Calculated properties

When Cd$_3$Mg$_3$S$_2$Te$_4$ in Cm is calculated with r²SCAN0, the calculated E$_{gap}$ is 2.88 eV.
We ran GGA-PBEsol on Au$_3$NbZn$_2$ in P4/mmm and found that its calculated E$_{gap}$ is 0.00 eV.
When Ta2Te2Se3S3 in C2 (2 + 2 superlattice) is calculated with HSE12, the calculated E$_{gap}$ is 0.00 eV.
We ran HSE on AgAuGa$_2$S$_4$ in P222$_1$ (SL with (m, n) = (2, 2)) and found that its calculated E$_{gap}$ is 1.47 eV.
We ran WC on Mg$_2$S$_4$SeTeZn$_4$ in Cm and found that its calculated E$_{gap}$ is 1.09 eV.
When N$_4$NbSc$_2$Ta in R3m (SL with (m, n) = (2, 2)) is calculated with HSE, the calculated E$_{gap}$ is 0.41 eV.
We ran HSE on Ir$_4$VW in P2/m (SL with (m, n) = (1, 1)) and found that its calculated E$_{gap}$ is 0.00 eV.
When NbS$_2$ in R$\bar{3}$m is calculated with GFN1-xTB (tight binding), the calculated E$_{gap}$ is 0.00 eV. Experimentally, NbS2 (P63/mmc) has a band gap of 0 eV (a metal, no gap).
We ran HSE on AsB$_2$P in P$\bar{4}$m2 (SL with (m, n) = (4, 4)) and found that its calculated E$_{gap}$ is 1.44 eV.
We ran r²SCAN on Al$_5$Co$_3$GeRu$_3$ in Cmmm (SL with (m, n) = (2, 2)) and found that its calculated E$_{gap}$ is 0.00 eV.
When wolframite-type MnMoO$_4$ is calculated with PBEsol+DMFT (remark: not the ground state), the calculated E$_{gap}$ is 2.09 eV.
When zinc-blende GeSi is calculated with mBJ+SOC, the calculated E$_{gap}$ is 1.14 eV. Experimentally, Si0.5Ge0.5 (alloy, amorphous) has an optical gap of 1.45 eV (film, hydrogenated a-Si,Ge:H, about 50 at.% Ge, glow discharge, Tauc plot).
We ran r²SCAN on BaCo$_2$Fe$_2$P$_4$Sr in C222 (SL with (m, n) = (2, 2)) and found that its calculated E$_{gap}$ is 0.00 eV.
When Pd$_6$SSe in C2/m (SL with (m, n) = (2, 2)) is calculated with TASK, the calculated E$_{gap}$ is 0.00 eV.
We ran r²SCAN on CaGeNi$_2$Si in P4/nmm and found that its calculated E$_{gap}$ is 0.00 eV.
We ran evGW@r²SCAN on Ag$_2$GeSTe$_2$ in Cmc2$_1$ and found that its calculated E$_{gap}$ is 0.83 eV.
We ran HSE on Hg$_5$S$_2$Te$_4$Zn in P3m1 and found that its calculated E$_{gap}$ is 0.00 eV.
When zinc-blende BiGa is calculated with HSE, the calculated E$_{gap}$ is 0.00 eV.
We ran HSE on InNaSe$_2$ in R$\bar{3}$m and found that its calculated E$_{gap}$ is 1.89 eV.
We ran HSE on Ti2Ni2SiGe in P21/m (2 + 2 superlattice) and found that its calculated E$_{gap}$ is 0.00 eV.
When CdCo$_2$In$_2$MgNi$_2$ in P$\bar{4}$m2 (SL with (m, n) = (1, 1)) is calculated with GGA-PBEsol, the calculated E$_{gap}$ is 0.00 eV.
We ran HSE on a sheet of MnSeTe (two layers, parallel, Se over Te) and found that its calculated E$_{gap}$ is 0.00 eV.
We ran RS-DDH on AlGaSSe$_2$ in Pmm2 (SL with (m, n) = (2, 2)) and found that its calculated E$_{gap}$ is 3.46 eV.
We ran OFR2 on Au$_6$BaCaGa$_2$ in P4mm (SL with (m, n) = (1, 1)) and found that its calculated E$_{gap}$ is 0.00 eV.
When CoVS3 in P21/m is calculated with LAK, the calculated E$_{gap}$ is 0.00 eV.
We ran HSE on a nanosheet of CaClSTl (parallel bilayer, Tl-on-S stacking) and found that its calculated E$_{gap}$ is 1.44 eV.
When a nanosheet of NiO$_2$ (180°-twisted bilayer, O-on-Ni stacking) is calculated with r²SCAN+D3(BJ), the calculated E$_{gap}$ is 1.52 eV.
When Bi$_2$Ga$_2$Sn in I4/mmm is calculated with MS-PBEl, the calculated E$_{gap}$ is 0.00 eV.
We ran OFR2 on FRb in Cmcm and found that its calculated E$_{gap}$ is 6.02 eV. Experimentally, FRb (Fm-3m) has a band gap of 10.3 eV.
We ran PBEsol+DMFT on Mg$_2$O$_6$TiZr in R3 (SL with (m, n) = (1, 1)) and found that its calculated E$_{gap}$ is 4.93 eV.
We ran r²SCAN+rVV10 on PtSe$_4$W in R$\bar{3}$m (SL with (m, n) = (2, 2)) and found that its calculated E$_{gap}$ is 0.00 eV.
We ran HSE on AgAl$_2$Au in P$\bar{1}$ (SL with (m, n) = (2, 2)) and found that its calculated E$_{gap}$ is 0.00 eV.